Calculated properties

formula, space group, system, functional, remark, result, lab value
Lu (lutetium), #194, under uniaxial strain of -1% in the [0001] direction, GGA-PBE, -, volume 28.8 Å3/atom, unstrained Lu (P63/mmc): volume = 29.69 Å³/atom (diffraction)
AlB2-type HfB2, P6/mmm, -, GGA-PBEsol, -, mean density of states in a window of roughly ±0.4 eV centred on EF 0.089 states/eV per atom; shear modulus (VRH average) 257.9 GPa; E_Hill 584.7 GPa; elastic stiffness coefficient c11 630.0 GPa; elastic stiffness coefficient c12 65.26 GPa; elastic stiffness coefficient c13 133.4 GPa, "shear modulus = 228 GPa, Young's modulus = 500 GPa (298 K)"
half-Heusler NiScSb, -, (001)-plane biaxial strain: +1.5%, PET-OMAD-S+D3(BJ) (machine-learned potential), -, "Tr(κL)/3 at 300 K 13.63 W m⁻¹ K⁻¹; κL (⊥ c, 300 K) 13.37 W m⁻¹ K⁻¹; lattice thermal conductivity parallel to c (300 K) 14.18 W m⁻¹ K⁻¹; Tr(κL)/3 at 300 K with zero isotopic mass variance 13.98 W m⁻¹ K⁻¹", "unstrained NiScSb (F-43m): thermal conductivity = 8.1 W/(m K) (295 K, measured total)"
fluorite-type lutetium dihydride, -, at a pressure of 2 GPa, r²SCAN, -, volume 10.2 Å3/atom, LuH2 (Fm-3m) at ambient pressure: volume = 10.62 Å³/atom (diffraction)
zincblende zinc sulfide, -, -, HSE06@PBE, -, calculated Eg^dir 3.418 eV, "band gap = 3.6 eV (sphalerite, at Γ)"
silver rhodium oxide (AgRhO2), #166, -, mBJ, -, hole effective mass (harmonic mean over directions) 2.084 m₀, -
CuAu-ordered GaAs0.5P0.5, -, -, PET-OMAD-S (machine-learned potential), without LO-TO splitting, top zone-centre optical mode 340 cm⁻¹, -
B1 sodium chloride, -, at a pressure of 4 GPa, GGA-PBEsol, -, Poisson's ratio from the Hill-averaged bulk and shear moduli 0.300; longitudinal acoustic velocity (polycrystalline average) 5.358 km s⁻¹; transverse elastic wave velocity in the polycrystal 2.866 km s⁻¹; θD from elastic constants 354.0 K, "NaCl (Fm-3m) at ambient pressure: Poisson's ratio = 0.26 (single crystal, 300 K, isotropic average of handbook single-crystal elastic constants), longitudinal speed of sound = 4780 m/s, Debye temperature = 281 K (representative value); NaCl (rock salt, Fm-3m) at ambient pressure: transverse speed of sound = 2.603 km/s (295 K, Hill average of measured single-crystal constants, ultrasonic pulse)"
Ag2InAu, P4/mmm, -, SevenNet-0 (machine-learned potential), -, minimum optical phonon frequency ω_min at the Γ point (imaginary modes negative) 61.38 cm⁻¹, -
rorisite (CaFCl), P4/nmm, -, WC, doubtful, hole effective mass (harmonic mean over directions) 1.478 m₀, -
antifluorite potassium selenide, -, at a pressure of 2 GPa, GGA-PBE, -, volume 35.1 Å3/atom, K2Se (Fm-3m) at ambient pressure: volume = 37.69 Å³/atom (diffraction)
LaAuGe, P63mc, -0.8% uniaxial strain along [0001], r²SCAN, -, average lateral strain 0.202 %, -